CsCl-type AlRu, -1.5% [111] uniaxial strain; r2SCAN; calculated energy gap 0.00 eV [experiment: unstrained AlRu (Pm-3m): band gap 0 eV (metallic, no gap)]
Al2Ga2N3P (Cmm2), (001) in-plane biaxial strain of +0.5%; HSE06; calculated energy gap 0.90 eV
NbGa3 (I4/mmm), +1.6% uniaxial strain along [001]; HSE06; calculated energy gap 0.00 eV
SrBa3Br4I4 (I4mm); HSE06; calculated energy gap 4.58 eV
Sb4AlNAs4 (I-4), +0.5% [110] uniaxial strain; HSE06 (remark: doubtful); calculated energy gap 0.31 eV
Al5GaP6 (Pmm2); HSE06; calculated energy gap 2.27 eV
CaGe3S4 (Pm), (010) in-plane biaxial strain of +2.4%; BEEF-vdW; calculated energy gap 0.84 eV
Ta2BaO6 (P-31m), (0001) in-plane biaxial strain of +1.6%; TASK; calculated energy gap 5.06 eV [experiment: unstrained Ta2BaO6 (orthorhombic): band gap 4.1 eV]
Cd2KCsAs2 (C2/m); r2SCAN; calculated energy gap 0.21 eV
NiBaO3 (P6_3mc); PBEsol; calculated energy gap 1.06 eV
BiAgCd (P6_3mc); HSE06; calculated energy gap 0.00 eV
InAlN2 (P-4m2), uniaxial ε_[100] = +3%, ε⊥ = 0; r2SCANh; calculated energy gap 1.95 eV [experiment: Al0.5In0.5N (alloy, wurtzite, P63mc): optical gap 2.56 eV (film, sputtered on sapphire, degenerate n-type 10^20-10^21 cm-3, Burstein-Moss shifted)]
Hg4S2SeTe (Cm); HSE12s+SOC; calculated energy gap 0.00 eV
AuLiAs2 (C2/m); r2SCANh; calculated energy gap 0.72 eV
CdSrO2 (R-3m); HSE06; calculated energy gap 3.16 eV
3R-TaSe2 (R3m); HSE06+D3(BJ); calculated energy gap 0.00 eV [experiment: band gap 0 eV (a metal, no gap)]
Ca4BiSe2I (I4/mmm); HISS+SOC; calculated energy gap 1.58 eV
Au2AsPSe8 (P1); HSE06+D3(BJ); calculated energy gap 1.33 eV
Mg3BN3 (P4/mmm), +1.2% uniaxial strain along [110]; HSE06; calculated energy gap 1.23 eV
Y3InSc2N6 (P-3m1); r2SCANh; calculated energy gap 1.48 eV
TaLi3O4 (I-42m), using the Li3VO4 cell parameters; HSE06; calculated energy gap 7.33 eV [experiment: unstrained TaLi3O4 (alloy, Fm-3m): band gap 4.65 eV]
Nb2TaTi (Pmmm); PBEsol; calculated energy gap 0.00 eV
zinc blende SnC (F-43m); LDA; calculated energy gap 0.98 eV
Ca4Se3Te (I4/mmm); ωB97X; calculated energy gap 7.14 eV
Ba2SiO4 (P2_1/m); DD-PBE0; calculated energy gap 7.48 eV
As2Se3 (C2/m), uniaxial ε_[010] = -1.5%, ε⊥ = 0; PBE0; calculated energy gap 1.66 eV [experiment: unstrained As2Se3 (amorphous): optical gap 1.75 eV (approximate)]
chalcopyrite-type ZnSiP2, uniaxial ε_[100] = +1.6%, ε⊥ = 0; HSE06; calculated energy gap 2.01 eV [experiment: unstrained ZnSiP2 (chalcopyrite, I-42d): band gap 2.07 eV]
Ga2Te3 (P2_1/m); HSE06; calculated energy gap 0.55 eV [experiment: Ga2Te3 (F-43m): band gap 1.1 eV (298 K)]
Re2Fe2TiSc (Imm2); r2SCAN+rVV10 (remark: doubtful); calculated energy gap 0.00 eV
Ti3AsN2 (P6_3/mmc), using the Ti3AuN2 cell parameters; LDA; calculated energy gap 0.00 eV
cubic CdO2 (Pa-3); DD-r2SCANH; calculated energy gap 3.91 eV
Al3ScInSb5 (Imm2); HSE06; calculated energy gap 1.32 eV